Simulation summary

[DFT (r2SCAN)] Cu2O4Zr [#2]: enthalpy of formation = -2.01 eV atom⁻¹
[DFT (r2SCAN)] Ba2CaMnSe4 [#11]: maximum on-site magnetic moment = 4.17 μ_B, Js = 0.00 T, FM stabilisation energy against the most favourable competing order = -43 meV per magnetic atom
[DFT (r2SCAN)] Cd8Nb5O28Ru3 [#5]: magnetization M = 0.00 μB/atom
[hybrid DFT (HSE06)] Li2Si2O5·10H2O [#41]: calculated direct gap Eg^dir = 7.11 eV
[r2SCAN+rVV10] Ag3HfO5Rh [#2]: average volume per atom = 13.0 A^3/atom
[DFT (r2SCAN)] HfMnSn2 [#139] (remark: the magnetic order is undecided): magnetization M = 0.02 μB/atom
[DFT (r2SCAN)] CaFe2Ge2 [#12]: B0 = 82 GPa
[DFT (r2SCAN)] Fe3Si4Y2 [#63]: average volume per atom = 16.1 A^3/atom
[DFT (r2SCAN)] B3N6Ra4Rb [#229]: B0 = 61 GPa
[DFT (r2SCAN)] CCaTaW [#38], spin polarisation off: enthalpy of formation = -0.19 eV atom⁻¹
[hybrid DFT (HSE06)] sulvanite-type Cu3Se4Ta [#215]: calculated band gap = 2.44 eV; vs measured: band gap = 2.35 eV
[DFT (r2SCAN)] CrMoP2 [#187], spin polarisation off: shear modulus = 142 GPa, modulus of elasticity in tension = 349 GPa
[hybrid DFT (HSE06)] MgCdGe2P4 [P2221]: average volume per atom = 22.2 A^3/atom
[DFT (r2SCAN)] Hg2NbV5 [#115]: enthalpy of formation = 0.12 eV atom⁻¹
[DFT (r2SCAN)] CoCr4LiS8 [#216]: maximum on-site magnetic moment = 2.67 μ_B, Js = 0.38 T, absolute value of the spin polarization at EF = 83 %, FM stabilisation energy against the most favourable competing order = -43 meV per magnetic atom
[r2SCAN+rVV10] AlIrMgNaO6 [#149]: average volume per atom = 12.4 A^3/atom
[r2SCAN+U] NbO5Ti2 [#9]: calculated band gap = 0.42 eV
[DFT (r2SCAN)] Al4Fe2Te12Zn3 [#121]: enthalpy of formation = -0.43 eV atom⁻¹
[DFT (r2SCAN)] Ag3O4PdY [#1]: theoretical density = 7.00 g/cm³, formation energy with respect to competing phases = 104 meV atom⁻¹, cohesive energy = 4.37 eV atom⁻¹, Fermi-level density of states = 0.08 per eV per atom
[r2SCAN+rVV10] LaBi3O6 [I-42m]: calculated band gap = 2.88 eV
[r2SCAN+U] Cs13Fe17O32 [#82]: theoretical density = 4.65 g/cm³
[r2SCAN+U] FeO6Si2Sr [#60]: magnetization M = 0.00 μB/atom
[r2SCAN+U+rVV10] F12Nb2Ni [#148] (remark: the magnetic order is undecided): maximum on-site magnetic moment = 1.76 μ_B, Js = 0.12 T, FM stabilisation energy against the most favourable competing order = -0.2 meV per magnetic atom
[DFT (r2SCAN)] LaHfO [P21/m]: theoretical density = 9.72 g/cm³, formation energy with respect to competing phases = 36 meV atom⁻¹, cohesive energy = 6.39 eV atom⁻¹, Fermi-level density of states = 0.52 per eV per atom